First-principles data

PBEsol predicts that substitutional N on the C site (site 1 of 4) in GeSi4C4Sn in P3m1, trigonal (1 of 12 replaced) (remark: doubtful: it includes the strain energy of another functional's geometry) has a substitution energy of -0.40 eV.
When undoped CdS (wurtzite, P63mc) is measured, the band gap is 2.5 eV (bulk). LDA predicts that Mn substituting for Cd in wurtzite CdS in P63mc (25% Mn) has a theoretical gap between filled and empty levels of 0.062 eV and a theoretical widest gap near the Fermi level of 0.242 eV.
PBEsol predicts that the CV2 (10-10) surface in P-3m1, trigonal (9.9 Å slab) has a density of states within about 0.2 eV of the Fermi level of 0.868 states/eV per atom.
SevenNet-l3i5 (machine-learned potential) predicts that substitutional S on the N site in gamma-Ge3N4 (1 of 16 replaced) has a substitution energy of 1.72 eV.
MACE-MPA-0+D3(BJ) (machine-learned potential) predicts that a sheet of In2TeSe in Pmn21 (2 layers) has a cleavage energy of 0.30 J/m².
PET-OMat-S+D3(BJ) (machine-learned potential) predicts that a neutral S interstitial in WMoS4 in P-6m2 (under -3% of biaxial strain in the (0001) plane, 24-atom cell, from the pure elements) has a formation energy of 2.73 eV.
HSE06 predicts that substitutional Sb on the S site (site 1 of 3) in Hf2S3Se in P3m1, trigonal (1 of 12 replaced) (remark: doubtful) has a net spin moment of the cell of 0.000 μB and a largest spin moment on one atom of 0.000 μB.
PBE+U gives Ba2SrHfTi2O9 in Cmmm, orthorhombic a mean electron effective mass of 0.71 electron masses.
PET-OMAD-S (machine-learned potential) gives the In2CS (11-20) surface in R3m, rhombohedral (5.7 Å slab) a surface energy of 0.91 J/m².
PBEsol predicts that the (11-20) surface plane of AgCu2 intermetallic in P-3m1, trigonal (4.0 Å slab) has a theoretical band gap of 0.00 eV.
PBEsol predicts that MgGeN2 in R3m, rhombohedral has an elastic constant C33 of 304.6 GPa, an elastic constant C44 of 51.93 GPa, a Poisson's ratio (Hill average) of 0.285, a longitudinal speed of sound in a polycrystal of 7.328 km/s, a transverse speed of sound in a polycrystal of 4.018 km/s and an elastic Debye temperature of 583.1 K.
PBEsol gives a neutral C interstitial in hafnium titanium silicide (HfTiSi4) in F222, orthorhombic (36-atom host supercell) a density of states within about 0.4 eV of the Fermi level of 0.298 states/eV per atom.
As measured, Ag3SbS3 (R3c) has a band gap of 1.84 eV (pyrargyrite, powder, diffuse reflectance spectroscopy). PBE gives pyrargyrite (Ag3SbS3) in R3c a theoretical widest gap near the Fermi level of 0.956 eV and a theoretical gap between filled and empty levels of 0.956 eV.
PBE+D3(BJ) gives a sheet of Sb2Se2Te in R3m (3 layers) a mean distance to the nearest neighbour of 2.910 Å, a height between the outermost atoms of 26.13 Å and a mean spacing of the layers of 9.589 Å.
r2SCAN+D3(BJ) gives Sn3S5Se in Cm, monoclinic (remark: doubtful: it includes the strain energy of another functional's geometry) a formation energy of -0.57 eV per atom.
PBEsol gives CoNi3Si4 in R3 a density of states within about 0.4 eV of the Fermi level of 0.318 states/eV per atom.
PBEsol gives the (100) surface plane of hafnium nickel silicide (HfNi2Si2) in I4/mmm, tetragonal (5.6 Å slab) a mean distance to the nearest neighbour of 2.326 Å, a distance between the film's outermost nuclei of 4.160 Å and a shortest distance between two atoms of 2.180 Å.
LDA gives the zinc blende GaN (110) surface in F-43m, cubic (11.3 Å slab) a surface energy of 2.15 J/m².
PBE predicts that a (001) film of Ni2Cu3 (about 13 Å thick ({110} on the underlying cubic axes), with Co for the outermost Ni) (remark: doubtful) has a density of states within about 0.2 eV of the Fermi level of 1.240 states/eV per atom and a spin polarisation near the Fermi level of -58.47 %.
r2SCAN predicts that a neutral Ti vacancy in barium titanium oxide (BaTiO3) in Pm, monoclinic (30-atom host supercell) has a largest spin moment on one atom of 0.484 μB.
PBEsol gives a neutral O vacancy (next to 1 Al and 3 Ga) in gallium aluminum oxide (GaAlO3) in Cm, monoclinic (pure-element reservoirs, 30-atom supercell) a formation energy of 4.97 eV.
PBEsol gives Si5C2Ge3 in I-4m2, tetragonal a density of states within about 0.2 eV of the Fermi level of 0.090 states/eV per atom.
PBEsol predicts that Ge2Sb2SeSTe3 in Cm, monoclinic has a volume of 27.9 Å³ per atom.
PBEsol gives the (001) surface plane of W2Mo intermetallic in I4/mmm, tetragonal (4.7 Å slab) a surface energy of 4.53 J/m².